First-principles data

1. monoclinic chromium trichloride: r2SCAN-L calculated lowest direct bandgap 2.27 eV [expt.: optical gap 3.1 eV (monoclinic layered, optical transmission)]
2. Ce3Ga3Ge2O10S3 (space group P-62c, hexagonal): rVV10 lattice parameter a 10.229 angstrom, lattice constant c 7.457 angstrom
3. lacunar spinel GaMo4S8 (space group F-43m, cubic): HSE06 formation energy per atom -0.9 eV/atom
4. double perovskite Ba2CoO6W: PBEsol+U (remark: on the crystal relaxed again in that) high-frequency dielectric constant 5.18
5. alpha-Na2B4O7 (space group P-1): PBEsol volume per atom 11 Å^3/atom [expt.: volume 11.34 Å³/atom (298 K, diffraction)]
6. YVO4 (space group I41/amd): LDA (remark: without LO-TO splitting) highest-frequency Γ mode without LO–TO splitting 921 1/cm [expt.: highest zone-centre phonon 890 cm⁻¹ (spontaneous Raman)]
7. BGO (space group I-43d, cubic), based on the r2SCAN crystal structure: r2SCAN with independent particles and HSE06's gap, at 589 nm index of refraction (n) 2.06, birefringence 0.000 [expt.: refractive index 2.15 (undoped)]
8. 1T-ZrS2 (space group P-3m1), on the r2SCAN+rVV10 structure: HISS calculated lowest direct bandgap 2.86 eV
9. zinc-blende aluminum arsenide (space group F-43m, cubic): PBEsol TO phonon wavenumber at the Brillouin zone centre 353 1/cm [expt.: zone-centre TO phonon 360.9 cm⁻¹ (Raman)]
10. CsInTe2 (space group C2/c, monoclinic): HSE06+D3 (remark: it relaxed far from the starting structure) lattice parameter a 12.215 angstrom, b-axis lattice constant 12.211 angstrom, lattice constant c 17.878 angstrom, ∠(a, c) 103.25 degrees
11. A15 trichromium silicide: r2SCAN0 (remark: in the listed cell's axes, as a mean over any domains of the calculated R-3c structure) C11 189 GPa, C12 68.1 GPa, C13 68.1 GPa, C33 189 GPa, C44 86.8 GPa, C66 86.8 GPa [expt.: C11 416 GPa, C12 98.7 GPa, C44 128.7 GPa (single crystal, ultrasonic wave speeds)]
12. BaY2ZnO5 (space group Pnma): r2SCAN+D3 (remark: of the electrons alone, at long wavelengths) index of refraction (n) 2.05, birefringence 0.0211